{"compound": "RbNa2P", "space_group": "Pmmn", "method": "HSE06", "calculated band gap [eV]": 0.79}
{"compound": "Bi2Se2Te", "space_group": "Immm", "experiment": "Bi2Se2Te (alloy, R-3m): band gap = 0.25 eV (ARPES at 10-80 K)", "method": "PBEsol", "calculated band gap [eV]": 0.25}
{"compound": "Ta6Nb", "system": "(100) film, about 10 Å thick ({210} on the underlying cubic axes), with Hf for the outermost Ta", "method": "HSE06", "calculated band gap [eV]": 0.00}
{"compound": "α-ruthenium tetraphosphide(010) surface", "system": "9.3 Å film", "experiment": "bulk RuP4 (r, CdP4 type, P21/c): band gap = 0.38 eV (powder, 300 to 500 K, thermal gap, twice the resistivity activation energy, resistivity vs temperature)", "method": "EV93", "calculated band gap [eV]": 0.46}
{"compound": "Ti5ZnGa2(100) surface", "space_group": "I4/mmm", "system": "9.9 Å film", "method": "LDA", "calculated band gap [eV]": 0.00}
{"compound": "TaMoSi(010) surface", "space_group": "Ima2", "system": "6.0 Å film", "method": "HISS", "calculated band gap [eV]": 0.00}
{"compound": "Ta2Ru", "space_group": "P4/mmm", "method": "r2SCAN", "calculated band gap [eV]": 0.00}
{"compound": "LiAuC2(11-20) surface", "space_group": "P-6m2", "system": "5.6 Å film", "method": "HISS+SOC", "calculated band gap [eV]": 2.66}
{"compound": "CrPd4", "space_group": "I4/m", "method": "HSEsol", "remark": "not the ground state", "calculated band gap [eV]": 0.00}
{"compound": "nickel selenite (NiSeO3)", "space_group": "Pnma", "system": "(100) surface, 5.8 Å film", "method": "PBEsol", "remark": "not the ground state; doubtful: the gap is so narrow that the bands may be crossed or inverted", "calculated band gap [eV]": 0.13}
{"compound": "FeCo4Pd3B8", "space_group": "P1", "method": "HSE06", "calculated band gap [eV]": 0.00}
{"compound": "Ir8AgPtCu2", "space_group": "Imm2", "method": "PBEsol", "calculated band gap [eV]": 0.00}
{"compound": "GaSn2Sb(110) surface", "space_group": "I-42d", "system": "6.7 Å film", "method": "HSE06", "calculated band gap [eV]": 0.00}
{"compound": "Pd2B", "space_group": "Pnnm", "system": "(010) surface, 7.6 Å film", "method": "r2SCAN", "calculated band gap [eV]": 0.00}
{"compound": "SrIrIn2(001) surface", "space_group": "Cmcm", "system": "8.0 Å film", "method": "LDA", "calculated band gap [eV]": 0.00}
{"compound": "Rb2CaZn2Se4(010) surface", "space_group": "C2/m", "system": "8.2 Å film", "method": "HISS", "calculated band gap [eV]": 2.35}